First-principles data

Crystal	Symmetry	System	Theory	Remark	Result	experiment
gamma-N4Sn3	-	-	DFT-PBEsol	-	isotropic shear modulus 98.5 GPa; isotropic Young's modulus 249 GPa; isotropic Poisson's ratio 0.266; elastic constant C11 264 GPa; elastic constant C12 134 GPa; elastic constant C13 134 GPa	shear modulus 64 GPa (γ, spinel, nanoindentation)
K3YF6	P21/c	-	revPBE+D3	the highest polar mode's	TO phonon at Γ 390 cm⁻¹	-
hcp Cd	P63/mmc	-	r2SCANh	-	lattice constant a 2.985 Å; lattice constant c 5.621 Å	a = 2.979, c = 5.617 Å (293 K)
CaF2	Fm-3m	-	HSEsol	-	Debye temperature 521 K	Debye temperature 470 K (calorimetric, Debye fit near T = 0.3 theta)
Ag2PdO2	Immm	on the r2SCAN structure	r2SCANh	-	calculated band gap 0.96 eV	-
KTP-type O5PTiTl	-	-	PBE0	-	volume 13.9 Å³ per atom	volume 13.72 Å³/atom (293 K, diffraction)
Ru2Si2U	#139	-	r2SCAN+D3	-	spin moment of U 2.23 μB	ordered moment 0.03 μB (for U, approximate saturation moment)
magnetite (Fe3O4)	-	-	optB88-vdW	-	spin moment of Fe 3.38 μB	ordered moment 3.6 μB (single crystal, for Fe, 298 K, B (octahedral) site, possibly 1.2% Ti, room temperature uncertain)
β-Mg2Si	-	-	r2SCAN-L	-	formation energy -0.19 eV per atom	formation enthalpy -63.59 kJ/mol, or -0.2197 eV/atom (cubic)
orthorhombic GeSe	-	-	DFT-PBEsol	-	formation energy -0.23 eV per atom	formation enthalpy -50.3 kJ/mol, or -0.261 eV/atom (298.15 K, fluorine combustion calorimetry)
α-ThSi2-type LaSi2	-	-	DFT-PBEsol	-	volume 21.0 Å³ per atom	-
Pb5(PO4)3Cl	P63/m	-	revPBE+D3	-	electronic permittivity 4.35	-
AsFe2	#129	-	r2SCAN+rVV10	-	bulk modulus 111 GPa	bulk modulus 168.6 GPa (high-pressure synchrotron X-ray diffraction)
Ca2CuO3	#71	-	r2SCAN+D3	-	isotropic shear modulus 74.2 GPa; isotropic Young's modulus 187 GPa; isotropic Poisson's ratio 0.259; elastic constant C11 198 GPa; elastic constant C12 41.4 GPa; elastic constant C13 50.4 GPa	-
B20 FeGe	#198	-	vdW-DF-cx	-	volume 12.2 Å³ per atom	volume 12.89 Å³/atom (diffraction)
GaKSe4Sn	#23	-	DFT-PBEsol	-	volume 30.4 Å³ per atom	-
zero-dimensional perovskite Br6Cs4Pb	-	-	PBE0	the highest of several in any direction	LO phonon at Γ 124 cm⁻¹	-
CaN2Si	#61	-	optB88-vdW	-	formation energy -1.42 eV per atom	-
BiErO9W2	#62	-	r2SCAN0	-	volume 13.3 Å³ per atom	volume 13.79 Å³/atom (293 K, diffraction)
γ-CuTi-type AgZr	-	-	DFT-r2SCAN	-	lattice constant c 6.606 Å	a = 3.468, c = 6.603 Å (diffraction)
CsCdAuS2	Cmme	on the r2SCAN+rVV10 structure	LC-ωPBE	-	calculated least direct gap 7.72 eV	-
kieserite-type FeSO4·H2O	-	-	rev-vdW-DF2	in its own antiferromagnetic order	net magnetic moment 0.00 μB per atom	-
UN	Fm-3m	-	B3LYP	-	spin moment of U 1.78 μB	ordered moment 0.75 μB (rocksalt, for U, neutron diffraction)
KAsSe2	Cc	-	r2SCANh	-	calculated band gap 2.41 eV	-